Simulation summary

PET-OMAD-S (machine-learned potential) predicts that trigonal ordered In0.25Ga0.75P0.25Sb0.75 (P3m1, trigonal) (-1% uniaxial strain parallel to [1-100]) (remark: without LO-TO splitting) has a highest optical phonon frequency at Γ of 304 1/cm.
PET-OMat-S (machine-learned potential) predicts that orthorhombic Fe2 Ir1 Pb4 Ru1 Sr2 (C222, orthorhombic) (remark: without LO-TO splitting) has a highest optical phonon frequency at Γ of 183 1/cm.
PBEsol gives MgPb2SnTe4 (C2/m) (remark: without LO-TO splitting) a highest optical phonon frequency at Γ of 178 1/cm.
r²SCAN+D3(BJ) predicts that tetragonal H2 Li1 N1 (P-421m, tetragonal) (remark: without LO-TO splitting) has a highest optical phonon frequency at Γ of 3432 1/cm. As measured, H2 Li1 N1 (tetragonal lithium amide, I-4) has a highest zone-centre phonon of 3324 cm⁻¹ (powder, Raman microscopy).
PET-OMat-S (machine-learned potential) predicts that tetragonal Au1 Si1 Sn2 Sr1 (I4mm, tetragonal) (remark: without LO-TO splitting) has a highest optical phonon frequency at Γ of 326 1/cm.
r2SCAN predicts that orthorhombic C1 Hf2 N2 Nb2 (Imm2, orthorhombic) (remark: without LO-TO splitting) has a highest optical phonon frequency at Γ of 619 1/cm.
r2SCAN gives hexagonal C1 Cs1 F1 O3 Sr1 (P-6m2, hexagonal) (remark: without LO-TO splitting) a highest optical phonon frequency at Γ of 1445 1/cm.
AM05 gives cubic zinc dioxide (Pa-3, cubic) (+3% (001) biaxial strain, out-of-plane dimension fixed) (remark: without LO-TO splitting) a highest optical phonon frequency at Γ of 845 1/cm.